{"compound": "Cd₂ZnSeTe₂", "space_group": "I4̄m2", "method": "B1WC", "remark": "doubtful: the k-mesh, or the interpolation on it, may be too coarse", "calculated band gap [eV]": 1.40}
{"compound": "Re₄S₄Te₃Se", "space_group": "R3m", "method": "vdW-DF3-opt1", "calculated band gap [eV]": 0.00}
{"compound": "Ba₃Pd₃Zn₃GaSi₂", "space_group": "Cm", "method": "r2SCAN", "calculated band gap [eV]": 0.00}
{"compound": "YTiN₂", "space_group": "C2/m", "method": "HISS", "calculated band gap [eV]": 0.00}
{"compound": "beta-silyl rubidium", "method": "LDA", "calculated band gap [eV]": 1.74}
{"compound": "monoclinic disilver carbonate", "system": "at 7.5 GPa", "method": "HSE06", "calculated band gap [eV]": 2.06, "measured": "Ag2CO3 (P21/m): optical gap = 2.36 eV (from a Tauc plot for an indirect gap, at an unstated temperature, by diffuse reflectance, on a powder)"}
{"compound": "Zr₆Cr₃Ir₂Pt", "space_group": "Cmmm", "method": "HSE06", "calculated band gap [eV]": 0.00}
{"compound": "PdTeO3", "space_group": "P21/m", "system": "+0.5% biaxial strain in the (001) plane", "method": "HSE06", "calculated band gap [eV]": 2.11}
{"compound": "chalcopyrite zinc germanium diarsenide", "space_group": "I4̄2d", "system": "+3.6% biaxial strain in the (110) plane", "method": "LC-ωPBE", "calculated band gap [eV]": 5.04, "measured": "unstrained ZnGeAs2 (I-42d): band gap = 1.15 eV"}
{"compound": "HfTiAu2", "space_group": "P4mm", "system": "-2.25% biaxial strain in the (001) plane, other dimensions held", "method": "HSE12", "calculated band gap [eV]": 0.00}
{"compound": "Ni₃Zn₃Ge", "space_group": "R3̄m", "method": "WC", "calculated band gap [eV]": 0.00}
{"compound": "Ba₄Y₃LuO₁₀", "space_group": "Cm", "system": "-3% biaxial strain in the (010) plane, other dimensions held", "method": "EV93", "calculated band gap [eV]": 3.32}